Calculated properties

MgTiCu2 in P4/mmm was studied in DFT (r2SCAN), where its density of states within about 0.2 eV of the Fermi level equals 0.535 states/eV per atom, its mean Fermi velocity equals 4.359 10⁵ m/s, its spin polarisation near the Fermi level equals 22.50 %, its largest spin moment on one atom equals 0.383 μB, its Drude plasma energy (mean over directions) equals 4.716 eV and its Drude plasma energy (in the basal plane) equals 4.666 eV.

Within DFT-PBEsol, NbGe2 in I4/mmm is found to have a volume of 16.0 Å³/atom.

Within vdW-DF-cx, CoPtO2 in R-3m is found to have a mean Fermi velocity of 5.381 10⁵ m/s.

Within r2SCAN+D3(BJ)-ATM, Mo8Ta in I4/mmm (shear strain of +1.5% between the [001] and [100] directions) is found to have a density of states within about 0.2 eV of the Fermi level of 0.481 states/eV per atom, an energy relative to the unstrained cell of 1.132 meV/atom and a shear stress of 1.562 GPa.

Within DFT (r2SCAN), ordered LiCl0.5I0.5 in I-42d is found to have a static dielectric constant of 5.0.

SrSn3Se4 in Pm-3m was studied in DFT-PBEsol (remark: doubtful), where its energy of mixing from SnSe and SrSe in the Fm-3m structure equals 17.22 meV/atom.

LiNCO in Cmcm was studied in rVV10, where its volume equals 10.8 Å³/atom.

Within PET-OMAD-S (machine-learned potential), Al4N3P in P-43m is found to have a lowest optical phonon at the zone centre (negative if imaginary) of 211.6 cm⁻¹, a mean lattice thermal conductivity at 300 K of 63.90 W/(m K) and a mean lattice thermal conductivity at 300 K with a single isotope of each element of 63.91 W/(m K).

Within PET-OMat-S+D3(BJ) (machine-learned potential), K2CsSb in Fm-3m ((001) in-plane biaxial strain of -3%) is found to have a volume of 38.1 Å³/atom.

AlAuZr in P63/mmc was studied in DFT-PBEsol, where its elastic constant C33 equals 124.1 GPa, its elastic constant C44 equals 54.06 GPa, its Poisson's ratio (Hill average) equals 0.332, its longitudinal speed of sound in a polycrystal equals 4.518 km/s, its transverse speed of sound in a polycrystal equals 2.265 km/s and its elastic Debye temperature equals 289.2 K.

Within DFT (r2SCAN), VMoNbS6 in Cm is found to have a density of states within about 0.2 eV of the Fermi level of 0.354 states/eV per atom.

Within optB88-vdW, BaClBr in R-3m (remark: without LO-TO splitting) is found to have a highest zone-center phonon frequency of 163 cm-1.

Cu2Nb3 in I4/mmm (under 4 GPa) was studied in r2SCAN+rVV10, where its density of states within about 0.2 eV of the Fermi level equals 0.577 states/eV per atom.

Within DFT-PBEsol, ZnAuTa2 in P4/mmm (remark: doubtful) is found to have a phonon-limited resistivity at 300 K of 16.6 μΩ cm.

Within DFT-PBEsol, GeSi2 in I-4m2 (uniaxial strain ε = +2.4% along [001]) is found to have a calculated band gap of 0.32 eV.

CuPdLa2 in Amm2 was studied in PET-OMAD-S (machine-learned potential) (remark: doubtful: it relaxed to a cell whose proportions differ from the given one's by over 8%; without LO-TO splitting), where its highest zone-center phonon frequency equals 163 cm-1.

Within DFT-PBEsol, NiIr2Co2 in Cm is found to have a volume of 11.8 Å³/atom.

Al2VTa in P4/mmm was studied in DFT (r2SCAN), where its resistivity times mean free path, ρλ (in the basal plane) equals 14.76 10⁻¹⁶ Ω m² and its resistivity times mean free path, ρλ (along c) equals 9.626 10⁻¹⁶ Ω m².

Within DFT-PBEsol, Pd in R-3m is found to have a volume of 14.6 Å³/atom. As measured, Pd (Fm-3m) has a volume of 14.75 Å³/atom (diffraction).

ScYN2 in P4/nmm was studied in hybrid DFT (HSE06) (remark: doubtful: it includes the strain energy of another functional's geometry), where its formation energy equals -1.95 eV/atom.

Within r2SCAN+D3(BJ), Bi3Sb3WO12 in R3 is found to have a hole mass (harmonic mean over directions) of 1.192 m_e, a highest zone-centre vibration of the computed cell of 847.8 cm⁻¹ and an energy of mixing from Bi6WO12 and Sb6WO12 in the R-3 structure of 8.356 meV/atom.

Within r2SCAN+D3(BJ)-ATM, TeSeO4 in C2221 is found to have a mean electronic relative permittivity of 4.931 and a long-wavelength refractive index (mean over directions) of 2.221.

GaAuHf in F-43m ((001) in-plane biaxial strain of +2%) was studied in DFT (r2SCAN), where its density equals 12.12 g/cm³, its mean distance to the nearest neighbour equals 2.707 Å, its shortest distance from Hf to its first shell of neighbours equals 2.707 Å, its longest distance from Hf to its first shell of neighbours equals 2.707 Å and its strain normal to the (001) plane equals -2.236 %.

ordered YSc0.5In0.5N2 in P4mm was studied in DFT (r2SCAN), where its lattice constant a equals 3.378 Å, its lattice constant c equals 9.437 Å, its density equals 6.068 g/cm³, its mean distance to the nearest neighbour equals 2.287 Å, its shortest distance from Sc to its first shell of neighbours equals 2.222 Å and its longest distance from Sc to its first shell of neighbours equals 2.389 Å.